Computed values

PBEsol run on RuReO4 [P2/c] finished: volume = 10 Å³ per atom
r2SCAN run on Cs2Ag3ZrF12 [#166] finished: formation energy = -2.5 eV per atom
r2SCAN+U run on MnO (manganese(II) oxide) [#205] finished: magnetic moment = 0.0 μB per atom
PBE run on LaUIr2 [#166] finished: formation energy = -0.6 eV per atom
r2SCAN+rVV10 run on Cs2Co2PtSe4 [#69] finished: computed least direct gap = 0.73 eV
the RPA on formation and cohesion (on PBEsol's orbitals) run on MgRh6As4 [#187] (remark: from grey As) finished: formation energy by the RPA = -0.56 eV per atom
r2SCAN+U run on Na2CoTeO6 [#146] finished: computed least direct gap = 1.96 eV
a learned potential, on a structure that the potential relaxed and DFT didn't run on Y2O3 (yttria) [#167] finished: volume by a learned potential, on a structure that it relaxed and DFT didn't = 14.41 Å³ per atom, formation energy by a learned potential, on a structure that it relaxed and DFT didn't = -3.942 eV per atom, energy above rivals by a learned potential, on a structure that it relaxed and DFT didn't = 50 meV per atom; vs expt.: Y2O3 (C-type, Ia-3): formation enthalpy -1878.2 kJ/mol (298 K); Y2O3 (Ia-3): volume 14.87 Å³/atom (diffraction)
r2SCAN+U run on FeMoO4·H2O [#15] finished: density = 3.50 g/cm³
r2SCAN run on CdGeAsP [#24] finished: volume = 24 Å³ per atom
HSE06 run on SrCO3 (strontium carbonate) [#160] finished: magnetic moment = 0.0 μB per atom
PBE0 run on LaMgAuSb2 [#156] finished: computed least direct gap = 1.53 eV, density = 7.20 g/cm³
r2SCAN+rVV10 run on NaCaNi4As4 [#129] finished: magnetic moment = 0.0 μB per atom
HSEsol run on AgSnSe2 (silver tin diselenide) [#166] finished: volume = 22 Å³ per atom
r2SCAN+rVV10 run on TlAl2F7 [#63] finished: shear modulus = 39.4 GPa, Young's modulus = 96.1 GPa
PBE run on CsMn4As3 [#123] finished: largest atomic moment = 3.43 μB, magnetisation = 0.00 T, size of the spin polarisation at Fermi level = 0.0 %, lead of parallel spins over the best other order = -106 meV per magnetic atom
r2SCAN run on TiFeRuGe [#216] finished: density = 8.94 g/cm³, cohesive energy = 5.37 eV/atom
r2SCAN run on Pb3TeO6 [#12] finished: electronic permittivity by r2SCAN = 5.63
G₀W₀@r2SCAN run on Na6P4O10·4H2O [#2] finished: computed excess of the least direct gap over the band gap by G0W0, before the exciton = 0.00 eV
r2SCAN run on WMn2B [#140] finished: computed band gap = 0.0 eV
PBEsol+DMFT at 600 K run on Li4Mn3O8 [R-3m] finished: magnetic ions' share of the states at the poorer edge of that gap = 66 %
r2SCAN run on U3ON2 [C2/m] finished: formation energy = -1.9 eV per atom
HSE06 run on Tl2CdF4 [#12] finished: computed band gap = 4.0 eV
HSE06 run on NaRhO2 [#227] finished: computed least direct gap = 3.33 eV; vs expt.: NaRhO2 (R-3m): band gap 1.8 eV (298 K, UV-vis diffuse reflectance)